Pt1 Si2 in Pnnm, orthorhombic was studied in r2SCAN meta-GGA, where its formation energy equals -0.4 eV per atom.
Al1 In6 P7 in R3m, rhombohedral was studied in PBEsol+D3(BJ) (remark: doubtful: it includes the strain energy of another functional's geometry), where its formation energy equals -0.2 eV per atom.
Within r2SCAN+SOC, La4MgIn3 in R-3m (remark: doubtful: it includes the strain energy of another functional's geometry) is found to have a formation energy of -0.5 eV per atom.
Fe4 Mn1 Ni4 Pt1 in P4mm, tetragonal was studied in HSE06 hybrid DFT (remark: doubtful: it includes the strain energy of another functional's geometry), where its formation energy equals -0.2 eV per atom.
Ag3Cu4 in R-3m was studied in r2SCAN+SOC (remark: doubtful: it includes the strain energy of another functional's geometry), where its formation energy equals 0.1 eV per atom.
Ge1 Hf6 Sn2 in P-62m, hexagonal was studied in PET-OMAD-S (machine-learned potential), where its formation energy equals -0.5 eV per atom.
Co2 Ir1 Sc4 in R-3m, rhombohedral was studied in r2SCAN meta-GGA, where its formation energy equals -0.4 eV per atom.
ordered WAl0.25In0.75O4 in P-1, triclinic was studied in AM05 (remark: doubtful: it includes the strain energy of another functional's geometry), where its formation energy equals -1.9 eV per atom.
ordered In0.375Ga0.125Al0.5Sb in Pm, monoclinic was studied in rSCAN (remark: doubtful: it includes the strain energy of another functional's geometry), where its formation energy equals -0.3 eV per atom.
Within LAK, ordered In0.5Ga0.25Al0.25As in Amm2, orthorhombic (remark: doubtful: it includes the strain energy of another functional's geometry) is found to have a formation energy of -0.5 eV per atom.
Within r2SCAN meta-GGA, Bi1 In4 Sb3 Sn4 in P-43m, cubic is found to have a formation energy of 0.2 eV per atom.
ordered W0.6Mo0.4S1.2Se0.8 in Cm, monoclinic was studied in r2SCAN+rVV10 (remark: doubtful: it includes the strain energy of another functional's geometry), where its formation energy equals -0.9 eV per atom.
Within DFT (PBEsol), I1 Na1 O3 in Pnma, orthorhombic is found to have a formation energy of -1.0 eV per atom. Experimentally, it has a formation enthalpy of -481.8 kJ/mol (298.15 K, National Bureau of Standards evaluation of thermochemical measurements).
Within vdW-DF3-opt2, S2 Sb1 Te3 Y6 in C2/m, monoclinic (remark: doubtful: it includes the strain energy of another functional's geometry) is found to have a formation energy of -1.6 eV per atom.
Within DFT-LDA, Al2 Ge1 Mg1 O6 in C2/c, monoclinic (remark: doubtful: it includes the strain energy of another functional's geometry) is found to have a formation energy of -2.8 eV per atom.
Within HSE06 hybrid DFT, Fe3 Mn1 in P6_3/mmc, hexagonal (remark: doubtful: it includes the strain energy of another functional's geometry) is found to have a formation energy of 0.1 eV per atom.
Sc4Cu3AuGa4 in Pm was studied in DFT (PBEsol), where its formation energy equals -0.6 eV per atom.
Nb5 Pd2 in I4/mmm, tetragonal was studied in r2SCAN+SOC (remark: doubtful: it includes the strain energy of another functional's geometry), where its formation energy equals -0.2 eV per atom.
ordered Sr0.75Ca0.25S in Cmmm, orthorhombic was studied in DFT (PBEsol), where its formation energy equals -2.2 eV per atom.
Pd2 Ti1 Zn1 in I4/mmm, tetragonal was studied in BLYP (remark: doubtful: it includes the strain energy of another functional's geometry), where its formation energy equals -0.5 eV per atom.
Within rVV10, S1 Se7 Ta1 W3 in Cm, monoclinic is found to have a formation energy of -0.6 eV per atom.
Within r2SCAN-L, an isolated sheet of Hf2 S3 Se3 Ta1 in R3, rhombohedral (1-layer slab) (remark: doubtful: it includes the strain energy of another functional's geometry) is found to have a formation energy of -1.4 eV per atom.
Bi1 In2 Ni1 Pd1 in P3m1, trigonal was studied in DFT (PBEsol), where its formation energy equals -0.2 eV per atom.
Within SevenNet-l3i5 (machine-learned potential), ordered PbSe0.5Te0.5 in Pmn2_1, orthorhombic is found to have a formation energy of -0.5 eV per atom.
Br1 I1 Mg2 Se1 in C2/m, monoclinic was studied in MS0 (remark: doubtful: it includes the strain energy of another functional's geometry), where its formation energy equals -1.4 eV per atom.
ordered Hf0.25Zr0.5Ti0.25Si2 in Amm2, orthorhombic was studied in DFT (PBEsol), where its formation energy equals -0.7 eV per atom.
CaScSe2 in P4/nmm was studied in HSE06 hybrid DFT (remark: doubtful: it includes the strain energy of another functional's geometry), where its formation energy equals -1.9 eV per atom.
Within r2SCAN+rVV10, Fe5 Ru1 Si3 Ti3 in Imm2, orthorhombic is found to have a formation energy of -0.6 eV per atom.
Al2 Au1 Pt1 in P2_1/c, monoclinic was studied in DFT-LDA (remark: doubtful: it includes the strain energy of another functional's geometry), where its formation energy equals -0.7 eV per atom.
Within vdW-DF, an isolated sheet of ordered In0.875Ga0.125Se in R3m, rhombohedral (1-layer slab) is found to have a formation energy of -0.5 eV per atom.
Within HSE06 hybrid DFT, ordered Na0.5Li0.5RaAgAs2 in C222, orthorhombic is found to have a formation energy of -0.7 eV per atom.
Within HSE06 hybrid DFT, Ge3N4 in P31c (remark: doubtful: it includes the strain energy of another functional's geometry) is found to have a formation energy of -0.1 eV per atom. Measurements on Ge3N4 (phase not stated) find a formation enthalpy of -63 kJ/mol, or -0.0933 eV/atom.